First-principles data

At the PBEsol+SOC level, SrIrCuZn (No. 160) (-1.5% [1-100] uniaxial strain) shows a DOS within ~0.2 eV of EF of 0.445 states/eV per atom and an average electron speed at the Fermi level of 4.448 10⁵ m/s.

At the DFT (r2SCAN) level, hexagonal zinc telluride (No. 186) shows a V/N of 29 Å3/atom. When it is measured, the volume is 27.59 Å³/atom (diffraction).

At the hybrid DFT (HSE06) level, ZnNi2Ga (No. 225) shows a DOS within ~0.2 eV of EF of 0.374 states/eV per atom and an average electron speed at the Fermi level of 8.488 10⁵ m/s.

According to HISS+SOC, Mg4SnSe2Te3 (No. 160) (+2% biaxial strain in (0001), no Poisson relaxation) has a calculated min. direct gap of 1.628 eV, an energy relative to the unstrained structure of 7.693 meV per atom and a ⟨σ∥⟩ (tension positive) of 2.362 GPa.